Benchmark for W2C (P-31m)

Young's modulus. Calculations give 462 GPa with GGA-PBEsol, 354.5 GPa with PET-OMAD-S (machine-learned potential) and 451 GPa with r²SCAN. In the lab it is 444 GPa (polycrystal, extrapolated to zero porosity from the density dependence).

Poisson's ratio. Calculations give 0.319 with PET-OMAD-S (machine-learned potential), 0.29 with r²SCAN and 0.281 with GGA-PBEsol. Measurements give 0.286 (polycrystal).

Lattice constant a. Calculations give 5.234 Å with r²SCAN, 5.248 Å with GGA-PBE and 5.201 Å with GGA-PBEsol. Experiment gives 5.19 Å (ε-Fe2N type, powder, neutron diffraction).

Lattice constant c. Calculations give 4.737 Å with GGA-PBEsol, 4.748 Å with r²SCAN and 4.769 Å with GGA-PBE. Experiment gives 4.723 Å (ε-Fe2N type, powder, sintered at 1920 K, composition about WC0.43-0.45, neutron diffraction).